Simulation summary

| crystal | symmetry | case | experimental value | method | remark | result |
|---|---|---|---|---|---|---|
| ordered SnCd₀.₅Zn₀.₅O₂ | P4/mmm, No. 123 | - | - | GGA-PBE | - | volume 14.4 Å³ per atom |
| ordered CdS₀.₅Se₀.₅ | P3m1, No. 156 | (112̄0) in-plane biaxial strain of -1.5% | - | GGA-PBE | - | volume 27.8 Å³ per atom |
| SnHfSe₂Te₂ | - | two-dimensional (2D) nanosheet | - | GGA-PBEsol | doubtful | work function 5.33 eV |
| Mo4SeTe7 | P3m1 | - | - | rVV10 | - | electron effective mass 0.83 electron masses |
| Ni₂CoFe₃ | P3m1, No. 156 | - | - | PET-OMat-S (machine-learned potential) | - | elastic constant C44 83.23 GPa; Poisson's ratio (Hill average) -0.011; longitudinal speed of sound in a polycrystal 4.614 km/s; transverse speed of sound in a polycrystal 3.280 km/s; elastic Debye temperature 482.2 K |
| GaInO₃ | R32, No. 155 | (0001) in-plane biaxial strain of -2.25% | - | PBE+D3(BJ) | doubtful | hole mass (harmonic mean over directions) 2.251 m_e |
| ordered AlTe₀.₅Se₀.₅ | R3m, No. 160 | - | - | LDA | - | elastic constant C13 11.21 GPa; elastic constant C33 30.97 GPa; elastic constant C44 8.05 GPa; Poisson's ratio (Hill average) 0.256 |
| ordered Cd₀.₅Zn₀.₅Te | P3m1, No. 156 | external pressure of 6 GPa | - | GGA-PBEsol | - | electron effective mass 0.10 electron masses |
| ordered Mg₀.₅Zn₀.₅O | P3m1, No. 156 | P3m1 atomic arrangement with 17% mixed pairs | - | SCAN | doubtful: it includes the strain energy of another functional's geometry | formation energy -2.30 eV per atom |
| Ge3Sn3N8 | R-3m | +2% biaxial strain in the (11-20) plane, other dimensions held | - | HSE06@PBE | - | computed band gap 1.25 eV |
| ordered Zr₀.₅Ti₀.₅SSe | P3m1, No. 156 | - | - | PBE+D3(BJ) | - | lowest optical phonon at the zone centre (negative if imaginary) 35.52 cm⁻¹ |
| GaScO₃ | P6₃/mmc, No. 194 | - | - | r²SCAN | - | volume 11.1 Å³ per atom |
| InPb | I4̄m2, No. 119 | - | InPb (alloy, Fm-3m): formation enthalpy 2.594 kJ/mol (315 K, liquid tin solution calorimetry) | MACE-MPA-0 (machine-learned potential) | - | formation energy 0.10 eV per atom |
| wurtzite carborundum | - | initially wurtzite | - | EDIP (force field) | - | energy relative to the R3m structure 0.00 meV/atom |
| CoC₂N₂S₂ | - | two-dimensional (2D) nanosheet, ε_biax = +3% in plane | - | GGA-PBE | - | largest spin moment on one atom 0.779 μB |
| Hf2MoRu3Si3 | Amm2 | - | - | BLYP | - | computed band gap 0.00 eV |
| Os₂ThGe₂ | I4/mmm, No. 139 | - | - | r²SCAN | - | lattice constant a 4.305 Å; lattice constant c 9.924 Å; density 13.69 g/cm³; mean distance to the nearest neighbour 2.624 Å |
| Mn₂Zr | Fd3̄m, No. 227 | - | - | GGA-PBEsol | - | density of states within about 0.2 eV of the Fermi level 1.085 states/eV per atom; spin polarisation near the Fermi level 37.34 %; largest spin moment on one atom 0.815 μB |
| In2Al2PSb3 | Pmm2 | - | - | AM05 | - | computed smallest direct gap 0.488 eV |
| BiPrSe₂Cl₂ | P4mm, No. 99 | - | - | PBE+D3(BJ) | - | volume 24.3 Å³ per atom |
| ordered Na₀.₅K₀.₅NbO₃ | R3, No. 146 | - | - | AM05 | doubtful | electron effective mass 0.71 electron masses |
| Sn₃C₃Si₂ | P3m1, No. 156 | - | - | GGA-PBEsol | - | density of states within about 0.2 eV of the Fermi level 0.285 states/eV per atom |
| germanium(II) selenide (GeSe) | - | two-dimensional (2D) nanosheet, uniaxial ε = +1.6% along the shortest lattice translation | - | WC | - | hole mass (harmonic mean over directions) 0.116 m_e |
| Hf₄CN₃ | Cmmm, No. 65 | (100) in-plane biaxial strain of +2% | - | TPSS | - | density of states within about 0.2 eV of the Fermi level 0.259 states/eV per atom |
| ordered W₀.₂₅Mo₀.₇₅S₂ | Imm2, No. 44 | (010) in-plane biaxial strain of +1.5% | - | PBE+D3(BJ) | - | volume 17.7 Å³ per atom |
| C14 Mn₂Ti | - | - | a = 4.81, c = 7.88 Å (MgZn2 type (C14)) | GGA-PBEsol | - | lattice constant a 4.674 Å; lattice constant c 7.715 Å; density 7.177 g/cm³; mean distance to the nearest neighbour 2.441 Å |
| SnZrPb₂O₆ | Pmm2, No. 25 | - | - | LDA | - | density 8.702 g/cm³; mean distance to the nearest neighbour 2.114 Å; lattice constant a 4.074 Å; lattice constant b 8.110 Å; lattice constant c 4.160 Å; mean distance from the Sn site to its 5 nearest neighbours 2.030 Å |
| NbTi₄CrN₆ | P3̄m1, No. 164 | - | - | PET-OMat-S (machine-learned potential) | - | lowest optical phonon at the zone centre (negative if imaginary) 84.88 cm⁻¹ |
| Hf₃P₂S₃ | P6̄2m, No. 189 | under uniaxial strain of +1.2% in the [112̄0] direction | - | GGA-PBEsol | - | density of states within about 0.2 eV of the Fermi level 0.147 states/eV per atom; energy relative to the unstrained cell 1.626 meV/atom; uniaxial stress, positive in tension 2.359 GPa |
| Pb₅C₃Ge₂ | R3m, No. 160 | - | - | PET-OMat-S (machine-learned potential) | - | volume 24.1 Å³ per atom |
| rock-salt zirconium(III) nitride | - | - | C44 138 GPa (rock salt), Poisson's ratio 0.25, Debye temperature 515 K (calorimetric) | r²SCAN | - | elastic constant C44 123.7 GPa; Poisson's ratio (Hill average) 0.253; longitudinal speed of sound in a polycrystal 8.094 km/s; transverse speed of sound in a polycrystal 4.656 km/s; elastic Debye temperature 671.2 K |
| ordered Hf₀.₂₅Ti₀.₇₅O₂ | C222, No. 21 | (001) in-plane biaxial strain of -1% | - | HSE06 | - | computed smallest direct gap 3.729 eV |